DFT results

PBE+D3(BJ) run on tetradymite-type Sb2SeTe2 (remark: without LO-TO splitting) finished: highest zone-center phonon = 179 cm⁻¹; vs experiment: highest zone-centre phonon = 168 cm⁻¹ (rhombohedral tetradymite-type, 300 K, polarised micro-Raman)
PET-OMAD-S (machine-learned potential) run on MgH2 (No. 205) finished: volume = 9.1 Å³ per atom; vs experiment: MgH2 (P42/mnm): volume = 10.27 Å³/atom (diffraction)
GW (G0W0@PBEsol) run on anatase-type SnO2 (I41/amd) finished: computed smallest direct gap = 3.546 eV; vs experiment: SnO2 (P42/mnm): band gap = 3.5 eV (approximate)
DFT (LDA) run on Hf3TiO8 (Amm2) finished: computed smallest direct gap = 2.822 eV
DFT-PBEsol run on Cd3SiS (No. 156) finished: density of states within about 0.2 eV of the Fermi level = 0.379 states/eV per atom
DFT-PBE run on InSr2LiSb2 (No. 31) finished: longest distance from Li to its first shell of neighbours = 2.877 Å
DFT-PBEsol run on HfFe2BaO6 (No. 155) finished: density of states within about 0.2 eV of the Fermi level = 0.442 states/eV per atom, spin polarisation near the Fermi level = -63.79 %, largest spin moment on one atom = 2.647 μB
PET-OMat-S (machine-learned potential) run on cubic SrTiO3 (Pm-3m), at 1.5 GPa finished: volume = 12.2 Å³ per atom; vs experiment: SrTiO3 (Pm-3m) at ambient pressure: volume = 11.91 Å³/atom (diffraction)